CdHgZnTe3 (P3m1) was studied in PBE, where its atomic volume equals 34.1 Å³ per atom. Within AM05, cubic indium gallium arsenide (In3GaAs4) (No. 215) is found to have an atomic volume of 27.3 Å³ per atom. Within LAK, A-type Lu2O3 (P-3m1) (+0.75% biaxial strain in the (0001) plane) is found to have an atomic volume of 13.2 Å³ per atom. In experiments on unstrained Lu2O3 (I213), the volume is 14.02 Å³/atom (diffraction). orthorhombic Al4P2AsSb (No. 25) (at 1.5 GPa) was studied in rSCAN, where its theoretical minimum direct energy gap equals 0.981 eV.